First-principles data

In experiments on SrCuSeF (P4/nmm), the band gap is 2.8 eV (film, UV-vis-NIR optical transmission).
Q: What does AM05 give for tetragonal SrCuSeF (space group P4/nmm) (+2% uniaxial strain along [110])?
A: The calculated minimum direct energy gap is 1.262 eV.

Task: estimate the DFT (LDA) result for rhombohedral ordered Mg₂Si₀.₅Ge₀.₅ (space group R3̄m).
Answer: atomic volume 20.5 Å³ per atom

Task: estimate the r²SCAN+rVV10 result for tetragonal VNiGa (space group I4mm) (on the lattice of VRuGa).
Answer: calculated band-gap energy 0.00 eV

Task: estimate the PET-OMAD-S+D3(BJ) (machine-learned potential) result for Ba2STe (space group P4/mmm).
Answer: atomic volume 35.8 Å³ per atom

Task: estimate the DFT-r2SCAN result for ZnSnPAs (space group I212121).
Answer: reciprocal of the direction-averaged inverse hole effective mass 0.138 mₑ

Q: What does DFT (LDA) give for orthorhombic LaCo₂SbAs (space group Fmm2)?
A: The magnetic moment per atom is 0.32 μ_B/atom.

Measurements on NaBaBO3 (C2/m) find a volume of 13.52 Å³/atom (296 K, diffraction).
Q: What does r²SCAN+D3(BJ) give for monoclinic NaBaBO₃ (space group C2/m)?
A: The atomic volume is 13.3 Å³ per atom.

Task: estimate the DFT-PBEsol result for rhombohedral PbSnSSe (space group R3̄m) (-3% biaxial strain in the (0001) plane, other dimensions held).
Answer: softest optical mode frequency at q = 0 (negative if unstable) 46.05 cm-1

Task: estimate the PET-OMAD-S (machine-learned potential) result for tetragonal In₅Ga₂P₇ (space group I4̄m2).
Answer: atomic volume 23.8 Å³ per atom

Task: estimate the SevenNet-0 (machine-learned potential) result for Ga6P3NSb2 (space group Cm).
Answer: Voigt–Reuss–Hill shear modulus 19.98 GPa, E_VRH 53.43 GPa, highest Γ-point phonon frequency of the simulation cell 335.2 cm-1, polycrystalline Poisson's ratio ν (Hill average) 0.337, Vickers hardness (empirical model) 3.017 GPa and longitudinal sound speed in the polycrystalline material 4.066 km s⁻¹

Task: estimate the DFT-PBEsol result for monoclinic InSbS₄ (space group C2/m).
Answer: softest optical mode frequency at q = 0 (negative if unstable) 66.53 cm-1

Task: estimate the DFT-PBEsol result for orthorhombic ordered Ga₀.₄Al₀.₆N (space group Imm2).
Answer: B0 197 GPa